Crystal; Space group; Case; Method; Remark; Result; measured
ZrTa₂N; P4/nmm, tetragonal; -; HSE06; -; density of states within about 0.2 eV of the Fermi level 0.443 states/eV per atom; -
Mg₂SO; Cmmm, orthorhombic; -; MACE-MPA-0 (machine-learned potential); -; energy of mixing from MgS and MgO in the P42/mnm structure 98.38 meV/atom; -
HfZrCr₂Mo₂; Imm2, orthorhombic; -; r2SCAN; -; "density of states within about 0.4 eV of the Fermi level 0.655 states/eV per atom; highest zone-centre vibration of the computed cell 338.5 cm⁻¹; energy of mixing from HfZrCr4 and HfZrMo4 in the F-43m structure 21.41 meV/atom"; -
Ca₂AsPS₆; R3, rhombohedral; -; DD-PBE0; -; calculated band gap 3.51 eV; -
PtSSe; P3m1; -; r2SCAN+D3(BJ); -; "lattice constant a 3.641 Å; lattice constant c 5.141 Å; density 8.614 g/cm³; mean distance to the nearest neighbour 2.441 Å; mean distance from Pt to its 6 nearest neighbours 2.452 Å"; -
CaIn₂SnO₆; R3, rhombohedral; -; PBEsol; -; volume 13.0 Å³ per atom; -
ZrRuGa; P6̄2m, hexagonal; -; WC; -; volume 16.2 Å³ per atom; -
NaBeAs; P4/nmm, tetragonal; -; PET-OMat-S+D3(BJ) (machine-learned potential); -; "shear modulus (Hill average) 34.58 GPa; Young's modulus (Hill average) 84.64 GPa; elastic constant C11 121.2 GPa; elastic constant C12 19.46 GPa; elastic constant C13 26.67 GPa; elastic constant C33 78.43 GPa"; -
CrAs₂; Pnnm, orthorhombic; -; HSE06; "not the ground state; doubtful: the cell isn't fully relaxed"; volume 17.2 Å³ per atom; -
Sc₂TeS; R3m, rhombohedral; -; BEEF-vdW; -; volume 21.4 Å³ per atom; -
Mg3NSb; Pm-3m; +0.8% biaxial strain in the (001) plane; HSE06; -; calculated band gap 1.33 eV; Mg3NSb (Pm-3m): smallest direct gap = 1.3 eV (film, 295 K, optical absorption onset)
La₂InSn; P4/mmm, tetragonal; using the La₂InGa cell parameters; PBEsol; -; "density of states within about 0.2 eV of the Fermi level 1.001 states/eV per atom; mean Fermi velocity 3.422 10⁵ m/s"; -